DFT results

TaWSSe3 (P3m1) (-0.75% biaxial strain in the (0001) plane) was studied in r2SCAN+rVV10, where its mean atomic volume equals 21 Å^3/atom. Within PBE, ZrNbN2 (P4/mmm) (+0.75% uniaxial strain along [100]) is found to have a mean atomic volume of 11 Å^3/atom. CdHgTe2 (R3m) was studied in RPBE, where its mean atomic volume equals 38 Å^3/atom. La2LuAl3O9 (Cmmm) (at 6 GPa) was studied in PBE, where its mean atomic volume equals 10 Å^3/atom. Co₃PtPd₈Ni₄ (R3m) (at 4 GPa) was studied in EAM (force field), where its mean atomic volume equals 13 Å^3/atom. CdHgBe₂S₄ (P3m1) (+1.5% uniaxial strain along [0001]) was studied in PBE+rVV10L, where its mean atomic volume equals 20 Å^3/atom. TiNiGeSi (Pm) was studied in PBE, where its mean atomic volume equals 15 Å^3/atom. Within PBEsol, Ti2NbCu3 (P3m1) (at 15 GPa) is found to have a mean atomic volume of 13 Å^3/atom. Within PBEsol, Ba₃RhNbO₇ (I4mm) (+1.2% biaxial strain in the (100) plane) is found to have a mean atomic volume of 15 Å^3/atom. CdZn₃S₂Se₂ (R3m) (+2.4% biaxial strain in the (11-20) plane) was studied in MACE-MPA-0 (machine-learned potential), where its mean atomic volume equals 24 Å^3/atom. Within r²SCAN, ordered Si₀.₃₇₅Ge₀.₆₂₅ (Cm) (+1.5% biaxial strain in the (001) plane) is found to have a mean atomic volume of 22 Å^3/atom. Within r²SCAN, Nb₃CrN₄ (Imm2) (-1% biaxial strain in the (010) plane) is found to have a mean atomic volume of 10 Å^3/atom. Within r²SCAN, BeZn₃Te₄ (P3m1) is found to have a mean atomic volume of 27 Å^3/atom. Zn₃Mn (Pm3̄m) was studied in PET-OMat-S (machine-learned potential) (remark: not the ground state), where its mean atomic volume equals 13 Å^3/atom. Experimentally, it has a volume of 14.38 Å³/atom (diffraction). Within PBEsol, GeSb₂Se₂Te₂ (Imm2) (at 2 GPa) is found to have a mean atomic volume of 27 Å^3/atom. Within PBE, ordered In₀.₅Ga₀.₅N (P4̄m2) is found to have a mean atomic volume of 14 Å^3/atom.